Calculated properties

Q: What does PW91 give for wurtzite GaP [P63mc]?
A: The calculated direct gap Eg,dir is 1.258 eV.
Experiment gives GaP (wurtzite, P63mc) a band gap of 2.13 eV (nanostructure, 4 K).

Task: estimate the GGA-PBE result for Ni4SiGeO8 [F-43m] ((001) in-plane biaxial strain of -4.5%).
Answer: maximum atom-resolved spin moment 1.550 μB, ΔE vs. the undeformed cell 45.34 meV/atom and ⟨σ∥⟩ (tension positive) -17.13 GPa

Q: What does GGA-PBEsol give for WMoP2As2 [Cm] ((100) in-plane biaxial strain of +1%)?
A: The cell volume per atom is 15.8 Å^3/atom.

Q: What does PET-OMat-S (machine-learned potential) give for Ge2Sc2STe4 [Cm]?
A: The lowest optical-branch frequency at the BZ center (negative for an imaginary mode) is -109.8 cm⁻¹.

Task: estimate the GGA-PBEsol result for HfZr2TiO8 [I-4] (+2% axial strain along [110] at fixed cross-section).
Answer: ΔE vs. the undeformed cell 3.444 meV/atom and uniaxial stress (tension positive) 5.410 GPa

Task: estimate the rSCAN result for CaZn2Ga2 [P4/nmm] (keeping the BaZn2Ga2 lattice).
Answer: electronic density of states near the Fermi level (within about 0.2 eV) 0.372 states/eV per atom

Q: What does GFN1-xTB (tight binding) give for Ga3PAs2 [Cc] ((010) in-plane biaxial strain of +0.75%)?
A: The cell volume per atom is 23.7 Å^3/atom.

Q: What does GGA-PBE give for HfAgSi2 [P4/nmm]?
A: The electronic density of states near the Fermi level (within about 0.2 eV) is 0.372 states/eV per atom.